Nb4Rh (I4/m) by DFT-HSE06 (remark: without LO-TO splitting) → highest optical phonon frequency at Γ 255 cm⁻¹
KHBr2 (R-3m) by DFT-HSE06 (remark: without LO-TO splitting) → highest optical phonon frequency at Γ 708 cm⁻¹
B<sub>3</sub>PAsSb (Imm2), at 6 GPa by DFT-r2SCAN (remark: without LO-TO splitting) → highest optical phonon frequency at Γ 762 cm⁻¹
Ru<sub>2</sub>FePd<sub>5</sub> (I4/mmm) by SevenNet-0 (machine-learned potential) (remark: not the ground state; without LO-TO splitting) → highest optical phonon frequency at Γ 222 cm⁻¹
tetragonal CHN (I4mm), at 4.5 GPa by DFT (LDA) (remark: without LO-TO splitting) → highest optical phonon frequency at Γ 2808 cm⁻¹
CdHgSTe (Pmm2), -0.8% biaxial strain in the (001) plane by DFT-PBEsol (remark: without LO-TO splitting) → highest optical phonon frequency at Γ 259 cm⁻¹
Cs<sub>2</sub>AcLaTeS<sub>3</sub> (Pm), on the lattice of Cs2AcLaSeS3 by DFT-PBEsol (remark: without LO-TO splitting) → highest optical phonon frequency at Γ 235 cm⁻¹
HfPd<sub>6</sub>Zn (P4/mmm) by DFT-PBEsol (remark: without LO-TO splitting) → highest optical phonon frequency at Γ 216 cm⁻¹
MoPt<sub>2</sub>Ag (P4/mmm) by DFT-r2SCAN (remark: without LO-TO splitting) → highest optical phonon frequency at Γ 232 cm⁻¹
ZrS3 (P21/m), +1% uniaxial strain along [100] by HSE06+D3 (remark: without LO-TO splitting) → highest optical phonon frequency at Γ 559 cm⁻¹ [experimental value: unstrained ZrS3 (P21/m): highest zone-centre phonon = 530 cm⁻¹ (Raman)]
NaRhTe<sub>2</sub> (R-3m) by PET-OMat-S (machine-learned potential) (remark: without LO-TO splitting) → highest optical phonon frequency at Γ 192 cm⁻¹
GaCl (gallium(I) chloride) (Cmcm), -0.8% uniaxial strain along [001] by rVV10 (remark: without LO-TO splitting) → highest optical phonon frequency at Γ 303 cm⁻¹
K<sub>2</sub>HfWO<sub>6</sub> (Fm-3m) by DFT-PBEsol (remark: without LO-TO splitting) → highest optical phonon frequency at Γ 911 cm⁻¹
Sc<sub>3</sub>PtNi<sub>2</sub> (P4/mmm) by MACE-MPA-0 (machine-learned potential) (remark: without LO-TO splitting) → highest optical phonon frequency at Γ 224 cm⁻¹
Ag2ZnSiS2Te2 (Fmm2) by DFT-r2SCAN (remark: without LO-TO splitting) → highest optical phonon frequency at Γ 431 cm⁻¹
SeO<sub>2</sub> (selenious anhydride) (P4<sub>2</sub>/mbc), -3% biaxial strain in the (001) plane by HSE06+D3(BJ) (remark: without LO-TO splitting) → highest optical phonon frequency at Γ 975 cm⁻¹
Zr<sub>2</sub>VAl<sub>3</sub> (R-3m), +1.2% uniaxial strain along [0001] by DFT-PBEsol (remark: without LO-TO splitting) → highest optical phonon frequency at Γ 468 cm⁻¹
VFe2Ga (Fm-3m) by DFT-PBEsol (remark: without LO-TO splitting) → highest optical phonon frequency at Γ 306 cm⁻¹
K<sub>2</sub>MgSnSe<sub>4</sub> (I-4) by DFT-PBEsol (remark: without LO-TO splitting) → highest optical phonon frequency at Γ 304 cm⁻¹
Rb<sub>4</sub>NbO<sub>4</sub> (C2/m) by DFT-PBEsol (remark: without LO-TO splitting) → highest optical phonon frequency at Γ 702 cm⁻¹
CrB (chromium monoboride) (Cmcm), +2.25% shear strain between [001] and [010] by CHGNet 0.3.0 (machine-learned potential) (remark: without LO-TO splitting) → highest optical phonon frequency at Γ 525 cm⁻¹
Zr<sub>4</sub>GaSnC<sub>2</sub> (P-6m2) by HSE03 (remark: without LO-TO splitting) → highest optical phonon frequency at Γ 578 cm⁻¹
Ba<sub>3</sub>Fe<sub>2</sub>PbO<sub>9</sub> (P-3m1) by DFT-PBEsol (remark: not the ground state; without LO-TO splitting) → highest optical phonon frequency at Γ 512 cm⁻¹
Ga<sub>7</sub>As<sub>4</sub>Sb<sub>3</sub> (R3m) by MACE-MPA-0 (machine-learned potential) (remark: without LO-TO splitting) → highest optical phonon frequency at Γ 235 cm⁻¹